orthorhombic B₆CeCr₂ [Immm] / DFT (r2SCAN) / volume: 9.2 Å³/atom; vs measured: volume = 9.40 Å³/atom (diffraction)
ZrAsTe [Immm] / DFT (r2SCAN) / volume: 24.1 Å³/atom
Mn9Co8CuAl18 [C2/m] / DFT (r2SCAN) / volume: 12.6 Å³/atom
TaNb2Au [Cmmm] / DFT (r2SCAN) / volume: 17.7 Å³/atom
Pb7BeTi8O24 [Pm] / B3LYP / volume: 14.4 Å³/atom
cubic AuNSc₃ [Pm3̄m] / DFT (r2SCAN) / volume: 16.8 Å³/atom
tetragonal Cl₂Cs₂I₄Tc [I4/mmm] / r2SCAN+rVV10 / volume: 37.9 Å³/atom
monoclinic Ba₂SiTe₄ [P2₁/m] / r2SCAN+rVV10 / volume: 37.1 Å³/atom
tetragonal Cu₁₄InZn [P4/mmm] / DFT (r2SCAN) / volume: 12.2 Å³/atom
trigonal Bi₂Mg₂Te₅ [P3̄m1] / vdW-DF-cx / volume: 30.6 Å³/atom
monoclinic AuLi₁₂Pa₃Se₁₆ [C2] / DFT (r2SCAN) / volume: 21.7 Å³/atom
Bi3ScO6 [Cc], no spin / DFT (r2SCAN) / volume: 16.2 Å³/atom
chalcopyrite MgP₂Sn / DFT (r2SCAN) / volume: 25.0 Å³/atom
tetragonal barium tritelluride (BaTe₃) [P4̄2₁m] / hybrid DFT (HSE06) / volume: 35.6 Å³/atom
rhombohedral Au₁₇Ca₂ [R3̄m] / r2SCAN+rVV10 / volume: 19.3 Å³/atom
Sr2AgIn3 [Cm] / DFT (r2SCAN) / volume: 28.7 Å³/atom